First-principles data

| formula | space group | experiment | method | calculated E$_{gap}$ [eV] |
|---|---|---|---|---|
| magnesium tin nitride (MgSnN$_2$) | R-3m | MgSnN2 (alloy, Fm-3m): band gap 2.3 eV | DFT (PBE) | 1.67 |
| NiNbB | P-62m | - | DFT (r2SCAN) | 0.00 |